PBEsol+D3 gives indium gallium antimonide (In2GaSb3) in I-4m2 an atomic volume of 32.5 Å^3/atom.
PBE predicts that ordered Cd0.5Zn0.5Se in P3m1 has an atomic volume of 26.5 Å^3/atom.
LDA gives alpha-quartz SiO2 in P3221 (-1% biaxial strain in the (0001) plane) an atomic volume of 12.1 Å^3/atom. Experimentally, unstrained SiO2 (P3121) has a volume of 12.62 Å³/atom (diffraction).
PET-OMAD-S (machine-learned potential) predicts that Pt6GaBi in P4/mmm has an atomic volume of 16.0 Å^3/atom.
PET-OMat-S (machine-learned potential) predicts that La2ScAlN4 in R3m has an atomic volume of 14.1 Å^3/atom.
PBE+D3 predicts that In4B4As3P5 in Pmm2 has an atomic volume of 18.8 Å^3/atom.
optB86b-vdW gives SnGe7 in P3m1 an atomic volume of 25.3 Å^3/atom.
PBEsol predicts that aluminum oxide (Al2O3) in P-3m1 has an atomic volume of 9.8 Å^3/atom. As measured, Al2O3 (R-3c) has a volume of 8.47 Å³/atom (diffraction).
r2SCAN predicts that InBSb2 in R3m (under 1.5 GPa) has an atomic volume of 25.6 Å^3/atom.
SCAN gives zinc-blende CdTe (+1.2% (001) biaxial strain) an atomic volume of 34.8 Å^3/atom. Measurements on unstrained CdTe (F-43m) find a volume of 34.01 Å³/atom (diffraction).
rigid-ion Morse (force field) gives ZrSn3O8 in P2 an atomic volume of 12.0 Å^3/atom.
LDA gives IrCuAl2 in Cmmm an atomic volume of 15.4 Å^3/atom.
LDA gives copper cadmium tin telluride (Cu2CdSnTe4) in I-42m an atomic volume of 29.0 Å^3/atom.
MS2 predicts that niobium germanide (NbGe) in F-43m has an atomic volume of 24.3 Å^3/atom.
rVV10 gives ordered NbTe0.5Se0.5 in P3m1 an atomic volume of 21.9 Å^3/atom.
r2SCAN gives hafnium carbide (Hf8C5) in R-3m (-2% (0001) biaxial strain) an atomic volume of 14.7 Å^3/atom.